DFT results

cubic intermetallic MnRh2Al [#225] by optB88-vdW → volume 13.8 Å³ per atom
K2Na2SeTe [P4mm] by r2SCAN → volume 31.8 Å³ per atom
ZnAu2Al [Cm] by vdW-DF3-opt1 → density of states within about 0.2 eV of the Fermi level 0.232 states/eV per atom, mean Fermi velocity 10.66 10⁵ m/s
orthorhombic intermetallic Al3Ni2 [#71], (100) plane strained biaxially by -2% by BEEF-vdW → volume 13.2 Å³ per atom
monoclinic tin iron iodide SnFe2I6 [#12] by B3LYP → magnetic moment 0.89 μB per atom
monoclinic magnesium iron oxide MgFe2O3 [#12] by PET-OMat-S (machine-learned potential) (remark: not the ground state; doubtful) → highest zone-centre vibration of the computed cell 512.5 cm⁻¹
LiCeS2 [R-3m] by HSE03 → largest spin moment on one atom 0.980 μB
orthorhombic Hg5STe4 [#44] by PBEsol → shear modulus (Hill average) 14.20 GPa, Young's modulus (Hill average) 38.45 GPa, Poisson's ratio (Hill average) 0.354, longitudinal speed of sound in a polycrystal 2.820 km/s, transverse speed of sound in a polycrystal 1.340 km/s, elastic Debye temperature 140.7 K
monoclinic Mn6Bi3SeS2 [#12] by SevenNet-l3i5 (machine-learned potential) → formation energy -0.05 eV per atom
trigonal hafnium tin platinum sulfide HfSnPtS6 [#156] by rVV10 → hole mass (harmonic mean over directions) 1.324 m_e, shear modulus (Hill average) 25.70 GPa, Young's modulus (Hill average) 64.23 GPa, elastic constant C11 144.8 GPa, elastic constant C12 37.03 GPa
tetragonal intermetallic Mn2Fe4Al3In3 [#139] by r2SCAN (remark: doubtful: it relaxed to a cell whose proportions differ from the given one's by over 8%) → density of states within about 0.4 eV of the Fermi level 0.530 states/eV per atom, spin polarisation near the Fermi level -44.87 %, highest zone-centre vibration of the computed cell 298.8 cm⁻¹, largest spin moment on one atom 3.491 μB, energy of mixing from MnFe2Al3 and MnFe2In3 in the P4/mmm structure 38.34 meV/atom
tetragonal intermetallic Nb4Rh [#87] by SevenNet-l3i5 (machine-learned potential) → formation energy -0.19 eV per atom
monoclinic PtSeTe [#12] by r²SCAN+D3(BJ) (remark: without LO-TO splitting) → highest zone-center phonon 214 cm⁻¹
orthorhombic magnesium zinc oxide MgZnO2 [#59], under 12 GPa by M11 → theoretical band gap 11.28 eV; vs experiment: MgZnO2 (alloy, P63mc): band gap 4.5 eV (film)
rhombohedral scandium yttrium aluminum nitride Sc4YAl3N8 [#160] by PBEsol (remark: without LO-TO splitting) → highest zone-center phonon 709 cm⁻¹
monoclinic hafnium tungsten selenide HfWSe4 [#12] by rVV10 → volume 23.3 Å³ per atom
enargite Cu3AsS4, (100) plane strained biaxially by +1% by r2SCAN → lattice constant a 7.316 Å, lattice constant b 6.471 Å, lattice constant c 6.188 Å, density 4.464 g/cm³, mean distance to the nearest neighbour 2.265 Å, shortest distance from S to its first shell of neighbours 2.246 Å; vs experiment: Cu3AsS4 (Pmn21): a = 7.413, b = 6.44, c = 6.158 Å (diffraction, on the paper's own axes); unstrained Cu3AsS4 (enargite, Pmn21): density 4.45 g/cm³
orthorhombic PbSnSeTe [#38], +2% biaxial strain parallel to (010), zero out-of-plane strain by rev-vdW-DF2 → theoretical band gap 0.00 eV
monoclinic NbTe3Se8 [#12] by rVV10 → formation energy -0.15 eV per atom
Cd4SSeTe2 [R3m] by r2SCAN → electron effective mass 0.10 electron masses
B2PN [I-42d] by r2SCAN → hole mass (harmonic mean over directions) 0.822 m_e, shear modulus (Hill average) 236.5 GPa, Young's modulus (Hill average) 535.7 GPa, elastic constant C11 511.6 GPa, elastic constant C12 110.5 GPa
tetragonal cobalt oxide CoO [#131], lattice fixed to that of CrO by HSE06 (remark: doubtful; without LO-TO splitting) → highest zone-center phonon 651 cm⁻¹; vs experiment: unstrained CoO (rocksalt, paramagnetic, Fm-3m): highest zone-centre phonon 335.7 cm⁻¹ (single crystal, 295 K, infrared reflectivity)
B20 CrSi by MS1 → volume 11.8 Å³ per atom; vs experiment: volume 12.33 Å³/atom (diffraction)
tetragonal intermetallic Hf2InAl [#119] by PBEsol → bulk modulus 112 GPa